crystal  symmetry  case  experiment  method  remark  result
CsLiZnTe₂  P3m1  -  -  PBEsol  -  hole effective mass (harmonic mean over directions) 0.389 mₑ; G_VRH 14.44 GPa; Hill Young's modulus EH 36.42 GPa; C11 44.46 GPa; C12 16.24 GPa
Hf₂WC₃  P3̄m1  -  -  OFR2  doubtful: it includes the strain energy of another functional's geometry  formation energy -0.8 eV/atom
LiInRuH₆  P312  -  -  LDA  doubtful: it includes the strain energy of another functional's geometry  formation energy -0.2 eV/atom
Sn₄PbS₂Se₃  Imm2  -  -  r²SCAN  -  mean atomic volume 27 Å3/atom
RbNbS₃  Cmc2₁  -  -  r²SCAN  -  formation energy -1.3 eV/atom
AuAlF6  R-3  -  -  SevenNet-0 (machine-learned potential)  without LO-TO splitting  top zone-centre optical mode 570 cm⁻¹
PdAu₃  Imm2  -  -  PET-MAD-S 1.6 (machine-learned potential)  -  mean atomic volume 17 Å3/atom
ZnIn₂SnO₆  R3  [0001] axis strained uniaxially by +1.2%  -  r²SCAN  -  lowest Γ-point phonon frequency excluding acoustic modes (imaginary reported as negative) 108.8 cm⁻¹; ⟨ε∞⟩ 4.369; polarization-averaged long-wavelength refractive index 2.090
InAl₃SbAs₃  P3m1  biaxially strained by -3% in the (101̄0) plane  -  N12  -  ΔE vs. the undeformed cell 18.90 meV/atom; avg. in-plane stress (+ = tension) -4.066 GPa
LiMgP  R-3m  -  -  PBEsol  -  average electron effective mass 0.31 mₑ
spinel CdIn₂O₄  Fd3̄m  biaxially strained by +2% in the (110) plane  -  PBEsol  -  ΔE vs. the undeformed cell 7.322 meV/atom; avg. in-plane stress (+ = tension) 4.229 GPa
RuRh2Al4  Cmmm  -  -  HSE06  doubtful: it includes the strain energy of another functional's geometry  formation energy -1.0 eV/atom
YNbO₄  P2/c  under 2.5 GPa pressure  YNbO4 (C2/c) at ambient pressure: volume 12.22 Å³/atom (diffraction)  PET-OMAD-S (machine-learned potential)  -  mean atomic volume 12 Å3/atom
Nb₂H  C2/m  -  -  HSEsol  -  lowest Γ-point phonon frequency excluding acoustic modes (imaginary reported as negative) -416.5 cm⁻¹
KTiF₅  Immm  in the KZrF₅ lattice  -  PBEsol  -  calculated band gap 4.2 eV
Be2HgZnTe4  P3m1  -  -  HSE06  -  calculated band gap 1.5 eV
MgZnGa6  P4/mmm  -  -  r2SCAN+D3(BJ)  -  D(E) averaged from about 0.2 eV below to about 0.2 eV above EF 0.322 states/eV per atom
Fe₅CoTe₆  R3̄  -  -  HSE06  -  D(E) averaged from about 0.4 eV below to about 0.4 eV above EF 0.272 states/eV per atom; spin polarisation near the Fermi level 56.81 %; maximum local spin moment 3.504 μB
InAlO₃  R3c  -  -  PBEsol  -  formation energy -2.3 eV/atom
SrAu₄P₂  R3̄m  -  -  LDA  doubtful: it includes the strain energy of another functional's geometry  formation energy -0.3 eV/atom
Ag₂HgSnS₃Se  Cm  [010] axis strained uniaxially by -2%  -  r²SCAN  without LO-TO splitting  top zone-centre optical mode 334 cm⁻¹
CuNb2Sb3  P-4m2  -  -  LDA  -  C33 257.5 GPa; C44 88.94 GPa; Poisson's ratio (Voigt–Reuss–Hill average) 0.251; speed of sound (longitudinal, polycrystalline) 5.355 km s⁻¹; isotropic aggregate VS 3.088 km s⁻¹; θD from elastic constants 383.2 K
Nb₄VCrC₂N₄  Cm  biaxially strained by +3% in the (100) plane  -  PBEsol  without LO-TO splitting  top zone-centre optical mode 624 cm⁻¹
GaAl₃P₃As  Amm2  -  -  r²SCAN  -  mean atomic volume 21 Å3/atom